Computed values

| Formula | Symmetry | System | Functional | Volume per atom [Å^3/atom] | measured |
|---|---|---|---|---|---|
| NiAs-type chromium monotelluride | P63/mmc | (11-20) in-plane biaxial strain of +2.4% | DFT (r2SCAN) | 24.3 | unstrained CrTe (P63/mmc): volume 21.31 Å³/atom (diffraction) |
| tetragonal copper gallium disulfide | P4/mmm | - | DFT-PBEsol | 15.3 | CuGaS2 (I-42d): volume 18.75 Å³/atom (diffraction) |
| ilmenite sodium bismuthate(V) | R-3 | at 1.5 gigapascals | DFT-PBEsol | 14.5 | NaBiO3 (R-3) at ambient pressure: volume 14.31 Å³/atom (diffraction) |
| orthorhombic TaCoAl2 | Fmmm | uniaxial [010] strain of +0.8% | PET-OMat-S (machine-learned potential) | 14.8 | - |
| wurtzite aluminum antimonide | P63mc | - | PET-OMat-S (machine-learned potential) | 30.2 | AlSb (F-43m): volume 28.86 Å³/atom (diffraction) |
| hexagonal Ag4InGe | P-6m2 | - | DFT-PBE | 19.2 | - |
| KNaCr2Se4 | C2/m | spins ferromagnetic | SCAN | 22.0 | - |
| tetragonal Sr3Ti2SnO9 | P4/mmm | - | DFT-PBE | 12.8 | - |